DFT results

| formula | space group | system | functional | remark | result | experiment |
|---|---|---|---|---|---|---|
| AlB$_2$N$_3$(100) | Imm2, #44 | 6.8 Å film | PBE | - | calculated band gap 2.25 eV | - |
| Ni$_4$As$_3$Se$_5$ | R3, #146 | magnesium atom occupying a nickel lattice site (next to 3 As and 3 Se), 1 in 8 | PBE | doubtful: it includes the strain energy of another functional's geometry | substitution energy -0.11 eV | - |
| ordered In$_{0.75}$Ga$_{0.25}$P | P$\bar{4}$3m, #215 | - | PBEsol+D3 | - | volume 23.6 Å³/atom | - |
| BN | - | O substituting for N in a sheet, 1 in 16 | SevenNet-0+D3(BJ) (machine-learned potential) | - | substitution energy -1.79 eV | - |
| D022 titanium trialuminide(100) | - | 9.5 Å film | r2SCAN | - | work function 4.40 eV | - |
| ordered YSc$_{0.5}$In$_{0.5}$N$_2$(11$\bar{2}$0) | R$\bar{3}$m, #166 | 5.0 Å film | PBEsol | - | ionization energy 3.01 eV | - |
| Bi2SSeTe | #160 | isolated sheet, layer count 2 | RPBE+D3 | - | cleavage energy 0.31 J/m2 | - |
| In5AlAsNSb4 | Pm | - | r2SCAN | - | energy of mixing from In5AlAs2Sb4 and In5AlN2Sb4 in the Pm structure 19.61 meV/atom | - |
| beta-silicon nitride | P6$_3$/m, #176 | sulfur atom occupying a nitrogen lattice site (site 1 of 2), 1 in 24 | revPBE+D3 | doubtful: it includes the strain energy of another functional's geometry | substitution energy 5.46 eV | - |
| yttrium tantalate | I$\bar{4}$m2, #119 | neutral vacancy on the oxygen sublattice (next to 1 Ta and 2 Y), 30-atom cell | B3LYP | doubtful | net spin moment of the cell 0.261 μB; largest spin moment on one atom 0.036 μB | - |
| CoNi$_3$B$_2$(110) | Fmm2, #42 | 5.4 Å film | PBEsol | - | density of states within about 0.2 eV of the Fermi level 1.000 states/eV per atom; spin polarisation near the Fermi level -28.47 %; largest spin moment on one atom 0.964 μB | - |
| TiNbO$_4$ | I$\bar{4}$m2, #119 | - | PBE | - | volume 12.6 Å³/atom | - |
| 2H-MoTe2 | P63/mmc | sheet, 3 layers | LDA | - | calculated smallest direct gap 1.049 eV | bulk MoTe2 (P63/mmc): smallest direct gap 1.03 eV (room-temperature photoluminescence) |
| Bi$_2$OS$_2$ | - | 2D sheet | PBE0@PBE | - | electron affinity 3.65 eV | - |
| CdZnTi2O6 | R3 | Ga substituting for Zn, 1 in 4 | PBEsol | - | lattice constant a 5.164 Å; lattice constant c 14.22 Å; mean distance from the doped site to its 6 nearest neighbours 2.055 Å; change in volume per atom -0.289 % | - |
| MgCeLuGe2 | Cmmm | Si substituting for Ge (next to 4 Ce, 1 Ge, 2 Lu and 2 Mg), 12.5% Si | PBEsol | - | net spin moment of the cell 1.834 μB; largest spin moment on one atom 0.433 μB | - |
| iron palladium | P6$_3$/mmc, #194 | - | PBEsol | - | volume 13.3 Å³/atom | - |
| WSSe | P$\bar{3}$m1, #164 | 2D sheet, 2 layers | optB88-vdW | - | hole mass (harmonic mean over directions) 1.161 m_e | - |
| WC-type niobium mononitride | P$\bar{6}$m2, #187 | - | r²SCAN+D3(BJ)-ATM+SOC | - | density of states within about 0.4 eV of the Fermi level 0.101 states/eV per atom | - |
| cuprite dicopper oxide(111) | - | 7.3 Å film | HSE03 | - | calculated band gap 1.71 eV | bulk Cu2O (cuprite, Pn-3m): band gap 2.2 eV |
| HfZrTiN3 | Imm2 | neutral Zr-on-Hf antisite, 30-atom cell, from the pure elements | PET-MAD-S 1.6 (machine-learned potential) | - | defect formation energy 0.01 eV | - |
| SnCuO$_2$ | P4mm, #99 | 2D sheet, 1 layer | PBE+D3(BJ) | - | cleavage energy 0.36 J/m2 | - |
| PdSeS(100) | Pca2$_1$, #29 | 5.8 Å film | PBE | - | electron affinity 4.59 eV | - |
| ordered BiSbS$_{0.5}$Te$_{0.5}$Se$_2$ | Pm, #6 | 2D sheet, 2 layers | HSE06@PBE | doubtful | ionization energy 5.77 eV | - |